First-principles data

| formula | symmetry | theory | remark | result | experimental value |
|---|---|---|---|---|---|
| CsCaI3 | Cmcm | DFT-r2SCAN | - | energy of formation -2.00 eV per atom | - |
| Sc$_2$GeTe | P6$_3$/mmc, #194 | HISS | - | density of states within about 0.2 eV of the Fermi level 0.084 states/eV per atom | - |
| CuZnHgBS$_4$ | I$\bar{4}$, #82 | DFT-r2SCAN | - | energy of formation -0.53 eV per atom | - |
| In4Bi | P-3m1 | optB86b-vdW | - | density of states within about 0.2 eV of the Fermi level 0.438 states/eV per atom | - |
| ZrTaAl$_4$ | F$\bar{4}$3m, #216 | DFT-r2SCAN | - | density of states within about 0.2 eV of the Fermi level 0.415 states/eV per atom | - |
| HfVF$_6$ | Fm$\bar{3}$m, #225 | DFT-PBEsol | - | volume 16.5 Å³ per atom | volume 16.25 Å³/atom (diffraction) |
| 1T-hafnium disulfide | P$\bar{3}$m1, #164 | HSE06+D3 | - | computed smallest direct gap 2.829 eV | - |
| SrCaBiSbO$_6$ | R3, #146 | DFT (LDA) | doubtful: it includes the strain energy of another functional's geometry | energy of formation -2.43 eV per atom | - |